Computed values

* VNbSi2 in No. 166: r2SCAN (remark: doubtful) cell length c 16.52 Å
* IrCo3GeSi3 in No. 146, +2% uniaxial strain along [11-20]: PBEsol cell length c 7.874 Å, ρ_calc 9.320 g cm⁻³, nearest-neighbor distance averaged over all atoms 2.340 Å, shortest Co–X distance (X in the first shell) 2.323 Å, longest Co bond length in the first coordination shell 2.849 Å, average lateral strain -0.595 %
* Pb3SnRu2O9 in No. 123, +2% biaxial strain in the (100) plane: PBEsol cell length c 12.20 Å, ρ_calc 9.274 g cm⁻³, nearest-neighbor distance averaged over all atoms 2.144 Å, shortest Sn–X distance (X in the first shell) 1.963 Å, longest Sn bond length in the first coordination shell 2.134 Å, out-of-plane strain normal to (100) -1.432 %
* ThRh2Si2 in No. 139, -1.2% biaxial strain in the (100) plane: r2SCAN cell length c 9.993 Å, ρ_calc 9.751 g cm⁻³, nearest-neighbor distance averaged over all atoms 2.552 Å, shortest Si–X distance (X in the first shell) 2.404 Å, longest Si bond length in the first coordination shell 2.436 Å, out-of-plane strain normal to (100) 1.100 %
* Mn2PCl in No. 156, spins alternating (0001) planes: PBEsol cell length c 7.630 Å
* Sr2HfRuO6 in No. 123, -1.6% biaxial strain in the (100) plane: PBE cell length c 3.992 Å, ρ_calc 7.024 g cm⁻³, nearest-neighbor distance averaged over all atoms 2.156 Å, shortest Sr–X distance (X in the first shell) 2.815 Å, longest Sr bond length in the first coordination shell 2.896 Å, out-of-plane strain normal to (100) 1.237 %
* ErGa2 in No. 191, -0.5% biaxial strain in the (10-10) plane: PBEsol cell length c 3.510 Å, ρ_calc 8.798 g cm⁻³, nearest-neighbor distance averaged over all atoms 2.699 Å, shortest Ga–X distance (X in the first shell) 2.516 Å, longest Ga bond length in the first coordination shell 2.527 Å, out-of-plane strain normal to (10-10) 0.262 %; vs expt.: unstrained ErGa2 (P6/mmm): a = 4.18, c = 4.016 Å (diffraction)
* MgZnO2 in No. 122, +0.5% biaxial strain in the (100) plane: PBEsol cell length c 9.238 Å, ρ_calc 4.253 g cm⁻³, nearest-neighbor distance averaged over all atoms 1.973 Å, shortest Zn–X distance (X in the first shell) 1.982 Å, longest Zn bond length in the first coordination shell 1.983 Å, out-of-plane strain normal to (100) -0.787 %
* YZnGaO4 in No. 160, -1.6% biaxial strain in the (10-10) plane: PBEsol cell length c 24.63 Å, ρ_calc 5.671 g cm⁻³, nearest-neighbor distance averaged over all atoms 1.965 Å, shortest Zn–X distance (X in the first shell) 1.941 Å, longest Zn bond length in the first coordination shell 2.033 Å, out-of-plane strain normal to (10-10) 1.723 %
* Ag2TaNbO6 in R3, -1% biaxial strain in the (11-20) plane: PBE cell length c 13.84 Å, ρ_calc 7.838 g cm⁻³, nearest-neighbor distance averaged over all atoms 2.029 Å, shortest O–X distance (X in the first shell) 1.916 Å, longest O bond length in the first coordination shell 2.129 Å, out-of-plane strain normal to (11-20) 1.092 %
* VFeN2 in No. 115, -3% uniaxial strain along [100]: PBEsol cell length c 4.258 Å, ρ_calc 5.736 g cm⁻³, nearest-neighbor distance averaged over all atoms 1.840 Å, shortest N–X distance (X in the first shell) 1.825 Å, longest N bond length in the first coordination shell 1.874 Å, average lateral strain 1.181 %
* matlockite-type NdOCl, +0.5% uniaxial strain along [100]: PBEsol cell length c 6.684 Å, ρ_calc 6.183 g cm⁻³, nearest-neighbor distance averaged over all atoms 2.549 Å, shortest Cl–X distance (X in the first shell) 3.056 Å, longest Cl bond length in the first coordination shell 3.977 Å, average lateral strain -0.155 %; vs expt.: unstrained NdOCl (P4/nmm): a = 4.024, c = 6.774 Å (295 K, powder X-ray diffraction)
* Ga3N2As in No. 119, -4.5% biaxial strain in the (100) plane: PBE cell length c 14.09 Å, ρ_calc 6.038 g cm⁻³, nearest-neighbor distance averaged over all atoms 2.046 Å, shortest Ga–X distance (X in the first shell) 1.957 Å, longest Ga bond length in the first coordination shell 2.044 Å, out-of-plane strain normal to (100) 3.732 %
* h-BN in P63/mmc, -0.8% uniaxial strain along [11-20]: rev-vdW-DF2 cell length c 6.545 Å, ρ_calc 2.323 g cm⁻³, nearest-neighbor distance averaged over all atoms 1.443 Å, shortest N–X distance (X in the first shell) 1.443 Å, longest N bond length in the first coordination shell 1.449 Å, average lateral strain 0.068 %; vs expt.: unstrained BN (hexagonal, P63/mmc): a = 2.5, c = 6.65 Å; unstrained BN (layered, graphite-like, P63/mmc): density 2.25 g/cm³
* Pb3Ge7C2 in Cm: r2SCAN (remark: doubtful) cell length c 10.02 Å, β (conventional cell) 108.7 degrees, average distance from the Pb site to its 4 nearest neighbors 2.844 Å
* Sn3Si in P-4m2, -4.5% biaxial strain in the (100) plane: PBE cell length c 6.086 Å, ρ_calc 5.253 g cm⁻³, nearest-neighbor distance averaged over all atoms 2.660 Å, shortest Sn–X distance (X in the first shell) 2.602 Å, longest Sn bond length in the first coordination shell 2.802 Å, out-of-plane strain normal to (100) 3.490 %
* Cd in No. 191: PBEsol (remark: doubtful) cell length c 2.989 Å
* Mo2CuNiAl8 in No. 123, -2.4% biaxial strain in the (100) plane: PBEsol cell length c 5.386 Å, ρ_calc 4.383 g cm⁻³, nearest-neighbor distance averaged over all atoms 2.526 Å, shortest Al–X distance (X in the first shell) 2.516 Å, longest Al bond length in the first coordination shell 3.169 Å, out-of-plane strain normal to (100) 2.513 %
* CaTiO3 in No. 99: PBEsol (remark: doubtful) cell length c 4.004 Å
* Co2CuAl2 in No. 139: PBE (remark: doubtful) cell length c 15.04 Å
* Pb2HfNbO6 in P4/mmm, -3% uniaxial strain along [100]: LDA cell length c 8.159 Å, ρ_calc 9.965 g cm⁻³, nearest-neighbor distance averaged over all atoms 2.156 Å, shortest Hf–X distance (X in the first shell) 1.961 Å, longest Hf bond length in the first coordination shell 2.069 Å, average lateral strain 0.718 %
* hexagonal Mg2Ni in No. 180, +1.2% biaxial strain in the (10-10) plane: PBEsol cell length c 13.21 Å, ρ_calc 3.518 g cm⁻³, nearest-neighbor distance averaged over all atoms 2.624 Å, shortest Ni–X distance (X in the first shell) 2.564 Å, longest Ni bond length in the first coordination shell 2.688 Å, out-of-plane strain normal to (10-10) -0.812 %; vs expt.: unstrained Mg2Ni (Mg2Ni type, P6222): density 3.46 g/cm³; unstrained Mg2Ni (hexagonal, P6222): a = 5.19, c = 13.22 Å
* Sc2GaAlO6 in No. 187, -1.5% biaxial strain in the (10-10) plane: PBEsol cell length c 11.45 Å, ρ_calc 4.468 g cm⁻³, nearest-neighbor distance averaged over all atoms 1.923 Å, shortest Al–X distance (X in the first shell) 1.834 Å, longest Al bond length in the first coordination shell 1.890 Å, out-of-plane strain normal to (10-10) 1.442 %
* NaLiNb2O6 in No. 146, +1.5% biaxial strain in the (11-20) plane: PBEsol cell length c 15.04 Å, ρ_calc 4.264 g cm⁻³, nearest-neighbor distance averaged over all atoms 1.961 Å, shortest Li–X distance (X in the first shell) 2.173 Å, longest Li bond length in the first coordination shell 2.352 Å, out-of-plane strain normal to (11-20) -0.950 %